DFT results

r²SCAN predicts that the (170) surface of Ta2W2B (Cmcm) has a surface energy of 3.6 J/m2.
HSE06 gives NaBiSe2 (P41212) a calculated least direct gap of 1.26 eV.
r²SCAN gives the (210) surface of PrRu4B4 (P42/n) a surface energy of 2.3 J/m2.
r2SCAN+rVV10 gives fülöppite Pb3Sb8S15 a mean electron effective mass of 0.76 m_e.
r²SCAN predicts that CaPtBi (F-43m) has a width of the clear window above the lowest plasmon of 0.00 eV, a width of the hyperbolic range of photon energy of 0.00 eV, a chroma C* of 14, a lightness L* of 62, a redness a* of 2 and a yellowness b* of -14.
r²SCAN predicts that the (0001) face of Sc4Hf2Tc3Al3 (P-3m1) has a work function of 3.9 eV.
HSE06 gives TiO2 (C2/m) a calculated least direct gap of 4.66 eV. Experiment gives TiO2 (anatase, I41/amd) a smallest direct gap of 3.5 eV.
r²SCAN gives Li3CaY12O12N4 (Im-3m) a width of the clear window above the lowest plasmon of 1.73 eV, a width of the hyperbolic range of photon energy of 0.00 eV, a chroma C* of 93, a lightness L* of 79, a redness a* of -5 and a yellowness b* of 93.
r2SCAN+rVV10 predicts that WSeS (P-3m1) (temperature: 300) has a lattice thermal conductivity in r2SCAN with dispersion forces at 300 K in the best direction of 107.7 W/(m K), a mean lattice thermal conductivity with one isotope of each element at 300 K by the Boltzmann equation in r2SCAN of 89.12 W/(m K), a share of the heat-carrying phonons' scattering that is by four-phonon collisions at 300 K by the Boltzmann equation in r2SCAN of 4.0 %, a free path beyond which half of the heat is carried at 300 K by the Boltzmann equation in r2SCAN of 285.5 nm, a lattice thermal conductivity along a at 300 K by the Boltzmann equation in r2SCAN of 107.68 W/(m K) and a lattice thermal conductivity along b at 300 K by the Boltzmann equation in r2SCAN of 107.68 W/(m K).
r²SCAN gives TiAuIn (R3m) a volume of 21 Å³/atom.
the bands' velocities (r2SCAN, with PBEsol's spin-orbit correction) gives In3AsTe2 (P-3m1) (spin-orbit: if heavy) a plasma energy in r2SCAN, with any correction for spin-orbit coupling of 6.04 eV.
r²SCAN predicts that hexagonal close-packed zirconium has a spread of the superconducting gap over the Fermi surface in r2SCAN, with any correction for spin-orbit coupling of 35 %, a London penetration depth without defects in r2SCAN, with any correction for spin-orbit coupling of 60 nm, a coherence length without defects of 298 nm, a product of λ and the phonons' mean square energy in r2SCAN, with any correction for spin-orbit coupling of 114 meV² and a logarithmic mean energy of the phonons that couple in r2SCAN, with any correction for spin-orbit coupling of 12.5 meV.
r2SCAN+rVV10 gives Cu2TiTe3 (C2221) a volume of 26 Å³/atom. As measured, Cu2TiTe3 (C2/m) has a volume of 22.98 Å³/atom (diffraction).
Boltzmann transport at a constant relaxation time (r2SCAN's bands fitted to HSE06's, with spin-orbit coupling) gives SrCdO2 (R-3m) (temperature: 600, bands: hse06, doping: 21) a peak power factor with electrons at 600 K for 10 fs of 6.2 μW/(cm K²), a peak power factor with electrons at 600 K for 10 fs along the best axis of 6.4 μW/(cm K²), a ratio of the best axis's peak power factor with electrons at 600 K to the worst axis's at that doping of 1.1, a Seebeck coefficient with 10²¹ holes per cm³ at 600 K from the bands alone of 294 μV/K, a conductivity mass with 10²¹ holes per cm³ at 600 K of 1.48 mₑ and a complexity factor with 10²¹ holes per cm³ at 600 K of 18.9.
r²SCAN gives Y3CuP3 (P63/mmc) a density of 4.92 g/cm³, a cohesive energy of 5.35 eV/atom and a states at Fermi level of 0.291 per eV per atom.
r²SCAN gives Hg4PbBi3 (I4/mmm) a net magnetic moment of 0.0 μB/atom.
r²SCAN predicts that MgZn2As2 (Ibca) has a lattice thermal conductivity in its best direction at 300 K by the Boltzmann equation in r2SCAN of 1.70 W/(m K), a mean lattice thermal conductivity with one isotope of each element at 300 K by the Boltzmann equation in r2SCAN of 1.59 W/(m K), a share of the heat-carrying phonons' scattering that is by four-phonon collisions at 300 K by the Boltzmann equation in r2SCAN of 11.0 %, a free path beyond which half of the heat is carried at 300 K by the Boltzmann equation in r2SCAN of 44.8 nm, a lattice thermal conductivity along a at 300 K by the Boltzmann equation in r2SCAN of 1.70 W/(m K) and a lattice thermal conductivity along b at 300 K by the Boltzmann equation in r2SCAN of 1.55 W/(m K).
Boltzmann equation in r2SCAN, with Ra's mass set to 40 gives RaIn4Se7 (Pc) (temperature: 300, mass of: Ra, mass: 40.0) a share of the lattice thermal conductivity that is tunnelling between modes at 300 K by the Boltzmann equation in r2SCAN, with one element's mass changed of 44.60 %, a share of the heat-carrying phonons' scattering that is by four-phonon collisions at 300 K by the Boltzmann equation in r2SCAN, with one element's mass changed of 20.7 %, a free path beyond which half of the heat is carried at 300 K by the Boltzmann equation in r2SCAN, with one element's mass changed of 8.4 nm, a lattice thermal conductivity along a at 300 K by the Boltzmann equation in r2SCAN, with one element's mass changed of 0.39 W/(m K), a lattice thermal conductivity along b at 300 K by the Boltzmann equation in r2SCAN, with one element's mass changed of 0.34 W/(m K) and a lattice thermal conductivity along c at 300 K by the Boltzmann equation in r2SCAN, with one element's mass changed of 0.35 W/(m K).
HSE06 gives KBaPrTeS2 (Cmcm) (remark: 4f levels left out) a calculated least direct gap of 1.25 eV and a calculated band gap with spin-orbit coupling of 1.15 eV.
r²SCAN predicts that the (211) face of LiYAlB6 (Pmma) has a surface energy of 1.9 J/m2.
HSE06+D3 gives GeTe2Se2S6O18F6 (P-1) a calculated least direct gap of 2.14 eV, a density of 3.09 g/cm³ and an energy above competing phases of 23 meV/atom.
r²SCAN gives the (111) surface of Cu (Fm-3m) a surface energy of 1.6 J/m2. Experimentally, Cu (Fm-3m) has a mean surface energy of 1.67 J/m² (solid-vapour, used for boundary data at 1065 C).
r2SCAN+rVV10 predicts that KNaTeS2 (Cmc21) has a formation energy of -0.9 eV/atom.
r2SCAN+rVV10 predicts that the (10-1) surface of Hg2PoSe (P2/m) has a work function of 4.9 eV.
r2SCAN+DMFT at 600 K with no U on the anions and a fixed double counting predicts that LiFeAs (P4/nmm) (double counting: fixed, bands: r2scan, kelvin: 600, wavelength: 5000) has a paramagnet's gap in DMFT's optics of 0.0 eV, a reflectance at 5000 nm by DMFT of 67 %, an absorption coefficient at 5000 nm by DMFT of 15.0 per μm, a weight of the conductivity under 0.5 eV by DMFT, as a share of the bands' of 85 %, a solar absorptance of a flat surface by DMFT of 55 % and a daylight transmittance of a metal's 10 nm film by DMFT of 45 %.
HSE06 predicts that La4Sn3 (I-43d) has a volume of 34 Å³/atom.
GGA-PBEsol predicts that the (111) face of Sc2Ti2ReIn (P4/mmm) has a surface energy of 1.7 J/m2.
full matrix elements in PBEsol, on HSE06's bands predicts that Ba2CuBi (Fm-3m) (carriers: electrons) has an electron mobility from full matrix elements of 680 cm²/(V s).
r2SCAN+rVV10 gives Zr3Se2S (P-62m) a net magnetic moment of 0.0 μB/atom.
r2SCAN+rVV10 predicts that epsilon-Bi2O3 (Pccn) has a calculated least direct gap of 2.61 eV. Experimentally, Bi2O3 (β, tetragonal, P-421c) has a band gap of 2.58 eV.
DD-r2SCANH with spin-orbit coupling gives La2Bi4O9 (C2) an excess of the least direct gap over the band gap by DD-r2SCANH of 0.10 eV.
r²SCAN predicts that CrHf2Ge2TaN8 (P2221) has a net magnetic moment of 0.0 μB/atom.